First-principles data

compound; space group; case; experiment; method; remark; result
Cu2CdPbSeS3; P1; -; -; SevenNet-l3i5 (machine-learned potential); -; formation energy -0.3 eV per atom
LaPt5; P6/mmm; -; volume 18.42 Å³/atom (diffraction); DFT-PBEsol; -; volume 18 Å³ per atom
Cs2BaPb2Te4; C2/m; +2.4% shear deformation between [001] and [010]; -; DFT-r2SCAN; -; "directionally averaged hole effective mass (harmonic mean) 1.133 mₑ; strain energy per atom 0.527 meV per atom; shear stress 0.157 GPa"
PrMnTiSn2; I-4m2; -; -; DFT-PBEsol; doubtful; "crystallographic density D_x 7.305 g/cc; nearest-neighbor distance averaged over all atoms 2.817 angstrom; cell parameter a 4.167 angstrom; unit-cell edge length c 12.60 angstrom; average distance from the Pr site to its 16 nearest neighbors 3.525 angstrom"
Hf3Zr2N4; C2/m; at 7.5 GPa; -; DFT-r2SCAN; -; density of states within about 0.2 eV of the Fermi energy 0.332 states/eV per atom
InGaAsSb; P4/mmm; -; -; BEEF-vdW; -; volume 25 Å³ per atom
FeCo3Ni; Pmm2; -; -; DFT-PBEsol; not the ground state; volume 10 Å³ per atom
Fe2Si8As3P5; P1; P1 configuration, 47% heteroatomic pairs; -; DFT-HSE06; -; "crystallographic density D_x 4.011 g/cc; nearest-neighbor distance averaged over all atoms 2.264 angstrom; cell parameter a 6.098 angstrom; cell parameter along the b axis 6.298 angstrom; unit-cell edge length c 8.608 angstrom"
RhNiCuAl; Pmmm; -; -; optPBE-vdW; -; volume 13 Å³ per atom
Co8Pt; I4/mmm; +1% uniaxial strain along [110], other dimensions held; -; MACE-MPA-0 (machine-learned potential); -; "strain energy per atom 1.090 meV per atom; uniaxial tensile stress (negative in compression) 3.001 GPa"
Pb3TaTi2O9; P-3m1; -; -; SCAN; -; density of states within about 0.4 eV of the Fermi energy 0.260 states/eV per atom
Pb7SSe4Te2; R-3m; +0.8% strain applied along the [11-20] axis; -; DFT-PBEsol; -; theoretical electronic band gap 0.3 eV
Al3B2Sb5; I-4m2; -3% biaxial strain in the (001) plane; -; sX-LDA; -; theoretical electronic band gap 0.5 eV
Ba2CoO2Cl2; I4/mmm; keeping the Sr2CoO2Cl2 lattice; -; PBEsol+DMFT; -; "highest long-lived on-site d-electron moment in the paramagnetic (PM) phase 2.848 Bohr magnetons; largest instantaneous d-shell magnetic moment 2.879 Bohr magnetons"
SnGe; F-43m; -; -; PET-OMAD-S (machine-learned potential); -; volume 29 Å³ per atom
Ba2PbO2S2; P21/m; keeping the Ba2GeO2S2 lattice; -; DFT-PBEsol; -; theoretical lowest direct bandgap 0.886 eV